formula	symmetry	case	observed	theory	remark	result
Zr$_2$CSi	Pmm2	-	-	PET-MAD-S 1.6 (machine-learned potential)	-	lowest zone-centre optic mode frequency (negative when imaginary) -48.15 cm⁻¹
TiWSSe$_3$	P3m1	+1% biaxial strain in the (0001) plane	-	GFN1-xTB (tight binding)	-	average DOS within approximately ±0.2 eV of the Fermi level 0.290 states/eV per atom; energy difference ΔE with respect to the unstrained lattice 1.827 meV/atom; mean biaxial stress (tension positive) 1.516 GPa
Fe$_2$CrHf	P4/mmm	-1.2% uniaxial strain along [001]	-	DFT (PBE)	-	average volume per atom 13 Å³ per atom
NiLuP	F$\bar{4}$3m	-	-	DFT (PBE)	-	theoretical band gap 0.5 eV
Ge6 Mn6 Tb1	P6/mmm, no. 191	-	-	DFT (PBE)	-	average volume per atom 15 Å³ per atom
Zr$_2$Hf$_2$S$_3$Se$_5$	-	nanosheet	-	DFT (PBE)	doubtful: it includes the strain energy of another functional's geometry	formation energy per atom -1.4 eV atom⁻¹
CuPt-ordered In$_{0.5}$Ga$_{0.5}$P	-	+1.5% biaxial strain in the (0001) plane	-	GFN1-xTB (tight binding)	-	average volume per atom 25 Å³ per atom
Si$_2$Bi$_2$O	I4/mmm	-	-	DFT (PBE)	-	average DOS within approximately ±0.2 eV of the Fermi level 0.360 states/eV per atom
alpha-Ga2O3	R-3c	-1.2% uniaxial strain along [11-20]	unstrained Ga2O3 (α (corundum type), R-3c): a = 4.979, c = 13.429 Å (297 K, X-ray diffraction); unstrained Ga2O3 (α, R-3c): density = 6.4 g/cm³	DFT (PBEsol)	-	lattice parameter a 5.009 Å; c 13.49 Å; crystallographic density D$_x$ 6.424 g/cm³; mean nearest-neighbour (NN) spacing 1.923 Å; shortest O–neighbor distance in the first coordination shell 1.921 Å; distance from O to its farthest first-shell neighbor 2.092 Å
Ni$_3$Co$_2$Si$_{10}$	R$\bar{3}$m	+1% uniaxial strain along [0001]	-	DFT (PBEsol)	-	average DOS within approximately ±0.4 eV of the Fermi level 0.190 states/eV per atom; energy difference ΔE with respect to the unstrained lattice 1.006 meV/atom; uniaxial stress (+ tensile, − compressive) 2.550 GPa
MnMgS$_2$	P$\bar{4}$m2	-	-	DFT (PBE)	-	K$_0$ 55 GPa
rocksalt PbTe	-	+2% biaxial strain in the (001) plane	-	DFT-LDA	-	energy difference ΔE with respect to the unstrained lattice 10.51 meV/atom; mean biaxial stress (tension positive) 2.483 GPa
ordered Ta$_{0.5}$Nb$_{0.5}$P	Cc	-	-	HSEsol	doubtful: the step to a band edge, which was taken from another method's bands, may not hold here	theoretical band gap 0.0 eV
GaSbSeTe$_2$	-	nanosheet	-	HSE06 hybrid DFT	doubtful	E$_{vac}$ − E$_{VBM}$ 5.4 eV
SnTiO4	F-43m	-	-	DFT (PBEsol)	doubtful	mean nearest-neighbour (NN) spacing 1.819 Å
WMo3S8	Pmm2	+1.6% biaxial strain in the (001) plane	-	PBE+D3(BJ)	-	hole eff. mass (directional harmonic avg.) 0.730 m₀; energy difference ΔE with respect to the unstrained lattice 3.617 meV/atom; mean biaxial stress (tension positive) 2.203 GPa
SnGeSb$_2$Te$_5$	Cm	-	-	DFT-LDA	-	formation energy per atom -0.1 eV atom⁻¹
Ti$_2$SrEuO$_6$	P4/mmm	-	-	DFT (PBEsol)	-	lattice parameter a 3.887 Å; c 7.773 Å; crystallographic density D$_x$ 6.097 g/cm³; mean nearest-neighbour (NN) spacing 2.100 Å
K$_2$As$_2$SnS$_6$	P$\bar{3}$	-	-	HSE06 hybrid DFT	-	theoretical lowest direct band-gap energy E$_{dir}$ 2.131 eV
ordered InTe$_{0.5}$Se$_{0.5}$	-	nanosheet	-	GLLB-SC	-	theoretical lowest direct band-gap energy E$_{dir}$ 2.083 eV
YScO$_3$	R32	-	-	DFT-LDA	doubtful: it includes the strain energy of another functional's geometry	formation energy per atom -4.0 eV atom⁻¹
Mo$_2$W$_2$Se$_5$Te$_3$	P3m1	-3% uniaxial strain along [11-20]	-	rev-vdW-DF2	doubtful: the gap is so narrow that the bands may be inverted	electron effective mass 0.63 m₀
V$_8$LiO$_{13}$	P1	-	-	PBE+U	-	lattice parameter a 6.559 Å; b-axis lattice constant 6.621 Å; c 6.638 Å
ordered In$_{0.375}$Al$_{0.625}$Sb	Cm	-	-	BLYP+D3	-	theoretical band gap 0.8 eV
Hg$_2$ZnSTe$_2$	P3m1	-	-	MACE-MPA-0 (machine-learned potential)	-	average volume per atom 31 Å³ per atom
HfSiSe	P4/nmm	+2% biaxial strain in the (001) plane, other dimensions held	-	r2SCAN meta-GGA	-	lowest zone-centre optic mode frequency (negative when imaginary) 84.06 cm⁻¹
Cu$_2$NiRu	Cm	+2% biaxial strain in the (100) plane, other dimensions held	-	PET-OMat-S (machine-learned potential)	-	energy difference ΔE with respect to the unstrained lattice 12.39 meV/atom; mean biaxial stress (tension positive) 7.578 GPa
VTa$_3$O$_{10}$	Pm	+2% biaxial strain in the (001) plane	-	DFT (PBE)	doubtful	hole eff. mass (directional harmonic avg.) 2.969 m₀
Sn$_2$Pb$_3$Se$_5$	C2/m	-	-	r2SCAN meta-GGA	-	mean bond length between the Se site and its 6 nearest neighbours 3.060 Å
MgCaF$_4$	Cmmm	-	-	DFT (PBE)	-	ε(0) 6
cubic NbSrO$_3$	-	-	a = 4.02 Å (cubic perovskite)	DFT (PBE)	-	crystallographic density D$_x$ 5.665 g/cm³; mean nearest-neighbour (NN) spacing 2.199 Å; lattice parameter a 4.061 Å; mean bond length between the Nb site and its 6 nearest neighbours 2.031 Å
Ga$_2$YLaS$_6$	R32	at 15 GPa	-	DFT (PBE)	-	average volume per atom 18 Å³ per atom